Computed values

Formula	Space group	Case	Functional	Remark	Result	experiment
melilite Sr2CoSi2O7	-	-	r2SCAN+U	-	total magnetic moment per atom 0.00 Bohr magnetons per atom	saturation moment per atom 0.2917 μB (single crystal, in a saturating field, 2 K, high-field magnetization up to 32 T)
Ag2 Ge1 Hg1 S3 Se1	Cm, no. 8	-	the study of doping limits (r2SCAN, against HSE06's band edges)	-	n-type pinning energy below the CBM 0.07 eV; p-type pinning energy relative to the VBM 0.29 eV; max(n-type doping limit below CBM, p-type doping limit above VBM) 0.29 eV	-
yttrium cobalt germanide (YCoGe)	Pnma, no. 62	neutral Y vacancy (V_Y), Y-rich	r²SCAN	-	E_form 3.48 eV	-
Ge2 In2 O7	Fd-3m, no. 227	(211) surface	band alignment in G0W0 (on r2SCAN's bands)	a learned potential puts a cut that couldn't be used 0.15 J/m² lower	G₀W₀ ionization energy (IE) of the lowest-energy facet 8.88 eV; E_vac − E_CBM (G_0W_0) 5.38 eV	-
antifluorite Mg2Ge	-	-	RPA on RPBE's orbitals, for r2SCAN+rVV10's lowest face	-	surface formation energy calculated within the random-phase approximation (RPA) 0.69 J m-2	-
barium vanadium oxide (BaV3O8)	P2_1/m, no. 11	-	r2SCAN+U+rVV10	-	crystal density 4.38 g cm⁻³; formation energy ΔE_cp relative to the most competing phases -21 meV per atom	-
C15 HfMo2	-	(311) surface	the study of adsorption in HSE06 (starting from r2SCAN's structures)	-	hybrid-DFT (HSE06) adsorption energy for *H -1.12 eV	-
As6 Ca5 Ge2	Pbam, no. 55	-	r²SCAN	-	crystal density 4.18 g cm⁻³; formation energy ΔE_cp relative to the most competing phases 25 meV per atom; cohesive energy (E_coh) 3.74 eV per atom	-
C2 S1 Sc4	Cmcm, no. 63	-	r2SCAN+rVV10	-	crystal density 3.63 g cm⁻³; formation energy ΔE_cp relative to the most competing phases 45 meV per atom; cohesive energy (E_coh) 6.17 eV per atom; density of states at the Fermi energy 0.35 per eV per atom	-
Ba3Ga3TaSi2O14	P321	-	r²SCAN	-	shear modulus 49 GPa; Young's modulus 126 GPa	-
LiCa3Sn3 intermetallic	C2/m, no. 12	-	r2SCAN+rVV10	-	formation energy from the elements -0.72 eV per atom	-
NaNdTi2O6	Pmc21	-	r²SCAN	-	crystal density 5.22 g cm⁻³; formation energy ΔE_cp relative to the most competing phases -25 meV per atom	-
P1 Sb1 Sn1 Zn1	Cc, no. 9	-	r2SCAN+rVV10	-	atomic volume 26.3 Å3/atom	-
yttrium silicide (YSi2)	Cmcm, no. 63	(130) surface	r²SCAN	-	work function 3.69 eV	YSi2 (phase not stated): work function 3.48 eV (thermionic emission)
KCaAs	P4/nmm	-	HSE	-	calculated E_g (direct) 2.34 eV; calculated band gap in the presence of spin-orbit coupling 2.13 eV	-
gadolinium mercury oxide (Gd2HgO4)	P-3m1, no. 164	-	r²SCAN	-	crystal density 8.31 g cm⁻³; formation energy ΔE_cp relative to the most competing phases -38 meV per atom; cohesive energy (E_coh) 5.65 eV per atom	-